With r2SCAN meta-GGA, we obtain for LuGaO3 (P63/mmc) a volume per atom of 11.9 Å3/atom.
Measurements on CdCr2S4 (Fd-3m) find a volume of 19.05 Å³/atom (diffraction). With r2SCAN meta-GGA, we obtain for spinel CdCr2S4 a volume per atom of 19.4 Å3/atom.